K3RbIn2Sb2 in Pm / GGA-PBEsol / calculated E_g: 0.2 eV
P2S in P2_1/m / PET-MAD-S 1.6+D3(BJ) (machine-learned potential) / highest zone-center phonon frequency of the computed cell: 469.9 1/cm
tetragonal SrHfO3 in I4/mcm / revTPSS / calculated E_g: 4.2 eV [lab value: SrHfO3 (cubic perovskite, Pm-3m): band gap 6.1 eV]
Ag2CdZrSe2Te2 in Fmm2 / r²SCAN / cell volume per atom: 31 Å^3/atom
ordered Ba0.5Sr0.5Te in R3m / GGA-PBEsol / cell volume per atom: 39 Å^3/atom
Ni2ZnSb in Fm-3m / BEEF-vdW (remark: without LO-TO splitting) / ω_max(Γ): 164 1/cm
Ba2Fe2OS2F2 in I4/mmm / r²SCAN / cell volume per atom: 18 Å^3/atom [lab value: volume 18.03 Å³/atom (diffraction)]
Cu3MoAs2 in P-4m2 / HSE / cell volume per atom: 15 Å^3/atom
Hf3Co2In3 in P-62m / GGA-PBEsol / lowest zone-center optical phonon frequency (negative if imaginary): 79.21 1/cm
HfPt2Ga in P6_3/mmc, +0.75% biaxial strain in the (11-20) plane / r²SCAN / lowest zone-center optical phonon frequency (negative if imaginary): 60.72 1/cm
V3Pd2 in I4/mmm / PET-MAD-S 1.6 (machine-learned potential) / enthalpy of formation: -0.2 eV/atom
Fe2Ga3 in P-3m1 / GGA-PBEsol / enthalpy of formation: -0.2 eV/atom
HfTiNS in R3m / r²SCAN+rVV10 / calculated E_g: 0.0 eV
fluorite-type PtAl2 in Fm-3m / LAK (remark: doubtful) / electronic density of states near the Fermi level (within about 0.4 eV): 0.331 states/eV per atom
La3Al in I4/mmm / GGA-PBEsol (remark: doubtful) / bulk resistivity at room temperature: 93 uOhm cm
MgRh5 in R32, at 3 GPa / HSE (remark: without LO-TO splitting) / ω_max(Γ): 340 1/cm
γ-Ge3N4 / GGA-PBEsol / enthalpy of formation: -0.1 eV/atom [lab value: Ge3N4 (phase not stated): formation enthalpy -15.7 kcal/mol (298 K)]
GaTlF6 in R-3 / TPSSh / calculated lowest direct bandgap: 4.239 eV
ordered Sn0.375Si0.625 in R3m / r²SCAN / electronic density of states near the Fermi level (within about 0.2 eV): 0.151 states/eV per atom
ScAl5N6 in P3m1, +3% biaxial strain in the (0001) plane / r²SCAN / cell volume per atom: 11 Å^3/atom
HfSeTe in C2/m / N12 (remark: doubtful: it includes the strain energy of another functional's geometry) / enthalpy of formation: -1.0 eV/atom
Cd4SSe2Te in R3m, -1% biaxial strain in the (10-10) plane / MACE-MPA-0 (machine-learned potential) / strain energy per atom: 1.137 meV atom⁻¹ / mean biaxial stress (tension positive): -0.594 GPa
MgAl8 in I4/mmm / WC (remark: doubtful) / electronic density of states near the Fermi level (within about 0.2 eV): 0.372 states/eV per atom
TiNb2Sn in P4_2/mmc / GGA-PBEsol / cell volume per atom: 18 Å^3/atom
BaCuGa3 in I4mm / PET-OMat-S (machine-learned potential) / elastic stiffness constant C44: 36.20 GPa / ν_VRH: 0.268 / longitudinal wave speed c_L in a polycrystal: 3.741 km s⁻¹ / S-wave velocity of the polycrystalline material: 2.107 km s⁻¹ / Debye temperature derived from elastic moduli: 249.1 K
Lu5C in R-3m / PET-OMAD-S (machine-learned potential) / bulk modulus B: 53 GPa
Ru3CoNi2 in Pmmm, on the lattice of Fe3CoNi2 / r²SCAN / net magnetization: 0.4 μ_B/atom
hexagonal CdSe / DD-RSH-CAM / calculated E_g: 1.7 eV [lab value: band gap 1.7 eV (hexagonal)]
γ′-Ni3Al in Pm-3m, +1.6% biaxial strain in the (001) plane, other dimensions held / HSE / net magnetization: 0.3 μ_B/atom [lab value: unstrained Ni3Al (L12, Pm-3m): saturation moment per atom 0.0575 μB]
In3BiTa4O16 in P1 / HSE / Debye temperature derived from elastic moduli: 403.2 K
Sr2P2O7 in C2/m / GGA-PBEsol / cell volume per atom: 15 Å^3/atom [lab value: Sr2P2O7 (Pna21): volume 14.42 Å³/atom (diffraction)]
In2O3 in P6_3/mmc, at 4 GPa / SevenNet-l3i5 (machine-learned potential) / lowest zone-center optical phonon frequency (negative if imaginary): 65.39 1/cm